Simulation summary

ZrTiSe2H2Br2 in R3m, -0.75% biaxial strain in the (0001) plane by HSE06+D3 → computed Eg (direct) 2.148 eV, E_strained − E_unstrained 1.409 meV atom⁻¹, half-trace of the in-plane stress tensor (compression negative) -1.542 GPa
Sc3Al2Ga2N7 in R3m by DFT (PBEsol) → computed Eg (direct) 1.816 eV
C3H5AuClN in P21/m, pressurized to 0.5 GPa by rVV10 → computed Eg (direct) 3.409 eV
C8H10ClN3O in P-1, at 1 GPa by PBEsol+D3(BJ) → computed Eg (direct) 2.757 eV
Pb5Se3Te2 in C2/m, pressurized to 1.5 GPa by MN15 → computed Eg (direct) 1.861 eV
Pb2CdBr6 in P-31m by HSE06 hybrid DFT → computed Eg (direct) 3.617 eV
C22H14N2 in P21/c, pressurized to 2 GPa by DD-RSH-CAM → computed Eg (direct) 3.419 eV
Cu4Al2InBS8 in C2, (001)-plane biaxial strain: +1% by LDA+U → computed Eg (direct) 1.862 eV
Cd2Hg2SSe3 in R3m by HSE06 hybrid DFT → computed Eg (direct) 0.485 eV
LaY5Sc2O12 in P1, at 6 GPa by HSE06 hybrid DFT → computed Eg (direct) 6.254 eV, median photon energy of the optical transitions 10.60 eV
In2GaAlN4 in Amm2, uniaxial [100] strain of +0.5% by AK13 → computed Eg (direct) 1.460 eV
orthorhombic tridymite (SiO2) in C2221, uniaxial [100] strain of -2% by HSE06 hybrid DFT → computed Eg (direct) 7.459 eV [measured: unstrained SiO2 (P42/mnm): optical gap = 8.75 eV (single crystal, 290 K, optical absorption threshold)]